First-principles data

Q: What does the Boltzmann equation for a metal (on r2SCAN's electron-phonon coupling, with PBEsol's spin-orbit correction) give for NiAs-type scandium monotelluride?
A: The r2SCAN electron mean free path at 300 K, including any spin-orbit correction is 4.8 nm, the phonon-limited electrical resistivity at 300 K (r2SCAN, including any spin-orbit correction) is 43.62 μΩ cm, the electrical resistivity of a square nanowire 8 nm wide at 300 K (r2SCAN, with any SOC correction) is 38.3 μΩ cm, the electron mean free time in the Drude model at 300 K is 11.5 fs, the ρ_max/ρ_min over directions (r2SCAN, SOC-corrected where applicable) is 2.16 and the electrical resistivity due to phonon scattering at 300 K in the direction of highest conductivity (r²SCAN plus any spin-orbit coupling correction) is 28.00 μΩ cm.

Q: What does phonons alone in r2SCAN, at 300 K give for Nb2InC MAX phase (space group P63/mmc)?
A: The r2SCAN electron mean free path at 300 K, including any spin-orbit correction is 6.6 nm and the phonon-limited electrical resistivity at 300 K (r2SCAN, including any spin-orbit correction) is 24.16 μΩ cm.

Q: What does the Boltzmann equation for a metal (on r2SCAN's electron-phonon coupling, with PBEsol's spin-orbit correction) give for hP12-tungsten diboride?
A: The r2SCAN electron mean free path at 300 K, including any spin-orbit correction is 9.8 nm, the electron-phonon resistivity ρ_e-ph at T = 300 K is 12.45 μΩ cm, the electron transport relaxation time τ_tr at 300 K (Drude model, r2SCAN, incl. any SOC correction) is 12.9 fs, the ρ_max/ρ_min over directions (r2SCAN, SOC-corrected where applicable) is 1.89 and the electrical resistivity due to phonon scattering at 300 K in the direction of highest conductivity (r²SCAN plus any spin-orbit coupling correction) is 8.54 μΩ cm.
As measured, it has a resistivity of 23.49 μΩ cm (polycrystal, 295 K, four-point probe).

Task: estimate the phonons alone in r2SCAN, at 300 K result for Sc2InS4 (space group #227).
Answer: r2SCAN electron mean free path at 300 K, including any spin-orbit correction 2.9 nm and electron-phonon resistivity ρ_e-ph at T = 300 K 139.35 μΩ cm

Q: What does phonons alone in r2SCAN, at 300 K give for Zr3O (space group #65)?
A: The r2SCAN electron mean free path at 300 K, including any spin-orbit correction is 7.3 nm and the electron-phonon resistivity ρ_e-ph at T = 300 K is 25.26 μΩ cm.

Q: What does phonons alone in r2SCAN, at 300 K give for Ni5Zn2Ge (space group I4/mmm)?
A: The r2SCAN electron mean free path at 300 K, including any spin-orbit correction is 7.8 nm and the phonon-limited electrical resistivity at 300 K (r2SCAN, including any spin-orbit correction) is 13.39 μΩ cm.

Q: What does phonons alone in r2SCAN, at 300 K give for LaRh2Si2 (space group #139)?
A: The r2SCAN electron mean free path at 300 K, including any spin-orbit correction is 8.1 nm and the phonon-limited electrical resistivity at 300 K (r2SCAN, including any spin-orbit correction) is 23.98 μΩ cm.

Task: estimate the the Boltzmann equation for a metal (on r2SCAN's electron-phonon coupling, with PBEsol's spin-orbit correction) result for C49 hafnium digermanide.
Answer: r2SCAN electron mean free path at 300 K, including any spin-orbit correction 9.1 nm, electron-phonon resistivity ρ_e-ph at T = 300 K 29.16 μΩ cm, electrical resistivity of a square nanowire 8 nm wide at 300 K (r2SCAN, with any SOC correction) 43.0 μΩ cm, electron transport relaxation time τ_tr at 300 K (Drude model, r2SCAN, incl. any SOC correction) 13.1 fs, ρ_max/ρ_min over directions (r2SCAN, SOC-corrected where applicable) 3.19 and electrical resistivity due to phonon scattering at 300 K in the direction of highest conductivity (r²SCAN plus any spin-orbit coupling correction) 22.17 μΩ cm
As measured, it has a resistivity of 58.7 μΩ cm.

Task: estimate the the Boltzmann equation for a metal (on r2SCAN's electron-phonon coupling, with PBEsol's spin-orbit correction) result for Ba2PtGe3 (space group #69).
Answer: r2SCAN electron mean free path at 300 K, including any spin-orbit correction 3.2 nm, electron-phonon resistivity ρ_e-ph at T = 300 K 132.53 μΩ cm, electrical resistivity of a square nanowire 8 nm wide at 300 K (r2SCAN, with any SOC correction) 134.2 μΩ cm, electron transport relaxation time τ_tr at 300 K (Drude model, r2SCAN, incl. any SOC correction) 7.9 fs, ρ_max/ρ_min over directions (r2SCAN, SOC-corrected where applicable) 4.24 and electrical resistivity due to phonon scattering at 300 K in the direction of highest conductivity (r²SCAN plus any spin-orbit coupling correction) 93.83 μΩ cm

Task: estimate the the Boltzmann equation for a metal (on r2SCAN's electron-phonon coupling, with PBEsol's spin-orbit correction) result for La2ZnSb4 (space group #115).
Answer: r2SCAN electron mean free path at 300 K, including any spin-orbit correction 5.5 nm, electron-phonon resistivity ρ_e-ph at T = 300 K 43.31 μΩ cm, electrical resistivity of a square nanowire 8 nm wide at 300 K (r2SCAN, with any SOC correction) 54.1 μΩ cm, electron transport relaxation time τ_tr at 300 K (Drude model, r2SCAN, incl. any SOC correction) 6.2 fs, ρ_max/ρ_min over directions (r2SCAN, SOC-corrected where applicable) 6.23 and electrical resistivity due to phonon scattering at 300 K in the direction of highest conductivity (r²SCAN plus any spin-orbit coupling correction) 31.19 μΩ cm

Q: What does the Boltzmann equation for a metal (on r2SCAN's electron-phonon coupling, with PBEsol's spin-orbit correction) give for Sc2HfN2 (space group #71)?
A: The r2SCAN electron mean free path at 300 K, including any spin-orbit correction is 4.8 nm, the phonon-limited electrical resistivity at 300 K (r2SCAN, including any spin-orbit correction) is 29.04 μΩ cm, the electrical resistivity of a square nanowire 8 nm wide at 300 K (r2SCAN, with any SOC correction) is 29.9 μΩ cm, the electron transport relaxation time τ_tr at 300 K (Drude model, r2SCAN, incl. any SOC correction) is 9.9 fs, the ρ_max/ρ_min over directions (r2SCAN, SOC-corrected where applicable) is 3.65 and the electrical resistivity due to phonon scattering at 300 K in the direction of highest conductivity (r²SCAN plus any spin-orbit coupling correction) is 21.10 μΩ cm.

Q: What does the Boltzmann equation for a metal (on r2SCAN's electron-phonon coupling, with PBEsol's spin-orbit correction) give for TiW7 (space group #123)?
A: The r2SCAN electron mean free path at 300 K, including any spin-orbit correction is 24.4 nm, the phonon-limited electrical resistivity at 300 K (r2SCAN, including any spin-orbit correction) is 5.73 μΩ cm, the electrical resistivity of a square nanowire 8 nm wide at 300 K (r2SCAN, with any SOC correction) is 22.2 μΩ cm, the electron transport relaxation time τ_tr at 300 K (Drude model, r2SCAN, incl. any SOC correction) is 26.2 fs, the resistivity anisotropy ρ_max/ρ_min is 1.06 and the electrical resistivity due to phonon scattering at 300 K along the least resistive direction is 5.52 μΩ cm.